First-principles data

Compound & Space group & Case & Theory & Calculated band gap [eV] & measured \\
\hline
Mg2Ge & Pnma & (001) in-plane biaxial strain of -1.6% & DFT-LDA & 0.00 & unstrained Mg2Ge (Fm-3m): band gap 0.57 eV (optical indirect gap) \\
C14H18Br2N2Pd & P-1 & - & B1WC & 3.59 & - \\
In2GaN3 & P3m1 & keeping the In2AlN3 lattice & r2SCAN0 & 2.08 & - \\
FePt2Ni & P4/mmm & -0.75% biaxial strain in the (001) plane & HISS & 0.00 & - \\
Ca3Au2Cd2Sb4 & P-3m1 & keeping the Ca3Au2Zn2Sb4 lattice & HSE03 & 0.00 & - \\
Re4CrSi3 & I4/mcm & - & SCAN & 0.00 & - \\
1T-PtS2 & P-3m1 & +4.5% shear strain between [11-20] and [0001] & HSE06+D3 & 1.25 & unstrained PtS2 (P-3m1): band gap 0.95 eV \\
HfAl3C3Si & R3m & - & HSE06 hybrid DFT & 0.00 & - \\
Ta12IrRh3 & Fm-3 & - & DFT (PBEsol) & 0.00 & - \\
In3Sb2As & I4/mmm & - & r2SCAN meta-GGA & 0.00 & - \\
LaLuO3 & Pnma & -3.6% biaxial strain in the (100) plane & r2SCAN meta-GGA & 4.60 & LaLuO3 (Pnma): optical gap 5.6 eV (at an unstated temperature, on a single crystal) \\
C4H7BrClNS2 & Cc & under 0.5 GPa pressure & HSE06+D3 & 3.58 & - \\
Ba3Ca2Nb4O15 & P3m1 & on the lattice of Ba3Sr2Nb4O15 & HSE06 hybrid DFT & 4.09 & - \\
Ga2Al5P7 & R3m & uniaxial [11-20] strain of +1% & HSE06 hybrid DFT & 2.17 & - \\
Ga3N2P & R3 & - & BLYP & 0.19 & - \\
PtSe2O8 & C2/m & on the lattice of PtS2O8 & RS-DDH & 4.15 & - \\
Hf2CN4 & P-3m1 & (0001) in-plane biaxial strain of +2% & r2SCAN meta-GGA & 2.75 & - \\
Cs2Sr2PAs & P4mm & - & WC & 1.01 & - \\
rhombohedral LaGaO3 & R-3c & +3.6% shear strain between [0001] and [1-100] & WC & 3.43 & unstrained LaGaO3 (Pnma): band gap 4.4 eV \\
Ru3Pt2PdNi6 & Pmm2 & keeping the Fe3Pt2PdNi6 lattice & HSE06 hybrid DFT & 0.00 & - \\
Ba2Ru4As3P & Amm2 & - & DFT (PBEsol) & 0.00 & - \\
Cd3Be3S2Se4 & P3m1 & - & HSE06 hybrid DFT & 2.08 & - \\
hcp Li & P63/mmc & - & DFT-LDA & 0.00 & Li (bcc, Im-3m): band gap 0 eV (a metal, no gap) \\
PbN3Br & P21/m & keeping the PbN3Cl lattice & HSE06 hybrid DFT & 3.83 & - \\
CaCo3SiGe3O12 & R-3 & - & r2SCAN meta-GGA & 1.79 & - \\
CdSiN2 & R-3m & - & r2SCAN meta-GGA & 0.00 & - \\
CdAlF5 & Immm & - & DFT (PBEsol) & 4.67 & - \\
LuIn2Ga2N5 & Immm & - & HSE06 hybrid DFT & 1.74 & - \\
Hf2Zr2Se7Te & Pm & uniaxial [100] strain of +0.75% & B3PW91 & 0.86 & - \\
MgCd2Hg2Te5 & I-4m2 & +1% uniaxial strain along [001] & r2SCANh & 1.05 & - \\
LaLuAl2O6 & P-3m1 & under 10 GPa pressure & DD-RSH-CAM & 6.74 & - \\
C9H3Cl2NO2S & C2/c & under 3 GPa pressure & DD-r2SCANH & 4.79 & - \\